Q: What does PET-MAD-S 1.6 (machine-learned potential) give for BiCuCa (space group F4̄3m, No. 216)?
A: The formation energy is -0.57 eV per atom.

Task: estimate the RPA@r2SCAN result for RhRu₃Zr₄ (space group Amm2, No. 38).
Answer: formation energy -0.59 eV per atom

Task: estimate the HSE06+D3(BJ) result for Nb₄Se₇S (space group P3m1, No. 156).
Answer: formation energy -0.96 eV per atom

Q: What does r²SCAN give for Cu5Al (space group P-62m)?
A: The formation energy is -0.14 eV per atom.

Q: What does PBEsol give for Nb₅Ta₃Si₆ (space group Amm2, No. 38)?
A: The formation energy is -0.42 eV per atom.

Q: What does r2SCAN+D3(BJ) give for W₃Se₃S₂Te (space group Cm, No. 8)?
A: The formation energy is -0.63 eV per atom.

Task: estimate the PBEsol result for MoTa₃W₅ (space group Imm2, No. 44).
Answer: formation energy -0.10 eV per atom

Q: What does LDA give for InAl2As3 (space group Pmn21) (remark: doubtful: it includes the strain energy of another functional's geometry)?
A: The formation energy is -0.37 eV per atom.

Q: What does PBEsol give for Ti₆C₃O₂ (space group C2/m, No. 12)?
A: The formation energy is -1.64 eV per atom.

Task: estimate the LDA result for IrRhZnSi (space group F-43m) (remark: doubtful: it includes the strain energy of another functional's geometry).
Answer: formation energy -0.61 eV per atom

Task: estimate the SevenNet-l3i5 (machine-learned potential) result for A15 Nb3Al (space group Pm-3n).
Answer: formation energy -0.20 eV per atom
In experiments on it, the formation enthalpy is -77 kJ/mol (powder, 298 K, Knudsen effusion vapour pressure).

Q: What does r²SCAN give for SnZr₈ (space group I4/mmm, No. 139)?
A: The formation energy is -0.17 eV per atom.

Q: What does MACE-MPA-0+D3(BJ) (machine-learned potential) give for Ta₄PbCd₃O₁₄ (space group R3̄m, No. 166)?
A: The formation energy is -2.46 eV per atom.

Task: estimate the PET-OMAD-S (machine-learned potential) result for Pt₂CaGeSi (space group P4/nmm, No. 129).
Answer: formation energy -0.91 eV per atom

Q: What does r²SCAN give for BeCdSe2 (space group Pmn21)?
A: The formation energy is -0.79 eV per atom.

Q: What does r2SCAN+rVV10 give for an ultrathin sheet of Bi₄ScSbTe₉ (space group Cm, No. 8) (1L) (remark: doubtful: it includes the strain energy of another functional's geometry)?
A: The formation energy is -0.37 eV per atom.

Task: estimate the r²SCAN result for In4Ga3BSb8 (space group P3m1).
Answer: formation energy -0.06 eV per atom

Q: What does PET-MAD-S 1.6 (machine-learned potential) give for SnBe₂SiAs₄ (space group I4̄, No. 82)?
A: The formation energy is -0.26 eV per atom.

Task: estimate the r2SCAN+rVV10 result for HgCdAg₂Rb₂Se₄ (space group C222, No. 21).
Answer: formation energy -0.70 eV per atom

Task: estimate the MACE-MPA-0 (machine-learned potential) result for Ni4InSb (space group Cmcm).
Answer: formation energy -0.17 eV per atom

Q: What does r2SCAN+SOC give for Bi₂CsF₇ (space group Cmmm, No. 65) (remark: doubtful: it includes the strain energy of another functional's geometry)?
A: The formation energy is -2.57 eV per atom.

Task: estimate the r²SCAN result for Sn₂Al₂AgLiSe₈ (space group Imm2, No. 44).
Answer: formation energy -0.72 eV per atom

Task: estimate the LDA result for AlNi₂Nb (space group P4/mmm, No. 123) (remark: doubtful: it includes the strain energy of another functional's geometry).
Answer: formation energy -0.47 eV per atom

Task: estimate the HSE06 result for GaHgZnNaO₄ (space group I4̄, No. 82).
Answer: formation energy -1.40 eV per atom